HISS predicts that CuIn2O4 (P4/ncc) (remark: not the ground state) has a calculated band gap of 2.66 eV. HSE predicts that ordered Ga0.5In0.5AlO3 (P-3m1) has a calculated band gap of 4.51 eV. N12 predicts that Ni4Y3La (Cm) has a calculated band gap of 0.00 eV. HSE predicts that AlCd2AgTe4 (I-42m) (under biaxial strain of +3% in the (001) plane) has a calculated band gap of 1.64 eV. Experiment gives unstrained TaLiO3 (R3c) a band gap of 4.7 eV. DD-PBE0 gives ferroelectric TaLiO3 (ε_[0001] = -1.5%, uniaxial) a calculated band gap of 5.82 eV. r²SCAN+SOC gives Cd2HgBeS4 (Pmm2) a calculated band gap of 1.32 eV. GGA-PBEsol predicts that ordered HgS0.25Se0.25Te0.5 (P-42m) (at the lattice parameters of Cd4SSeTe2) has a calculated band gap of 0.00 eV. GGA-PBEsol predicts that orthorhombic YLaO3 (Pnma) (biaxially strained by +2.4% in the (001) plane, cell otherwise fixed) has a calculated band gap of 4.32 eV. HSE predicts that ordered PtS0.5Se0.5 (P-4m2) (uniaxial strain ∥ [110]: -3%, transverse dimensions constant) has a calculated band gap of 1.47 eV. In the lab, SnS (orthorhombic (GeS-type, Pnma)) shows a band gap of 1.16 eV (single crystal, 20 K, x-polarised optical absorption). optB88-vdW gives SnS (P3m1) (remark: doubtful: it relaxed to a cell whose proportions differ from the given one's by over 8%) a calculated band gap of 0.00 eV. Experiment gives Ca2CdTeO6 (P21/c) a band gap of 3.9 eV (powder, diffuse reflectance). B1WC gives Ca2CdTeO6 (R3) a calculated band gap of 3.63 eV. HSEsol gives Al2TaHf3 (P-3m1) a calculated band gap of 0.00 eV.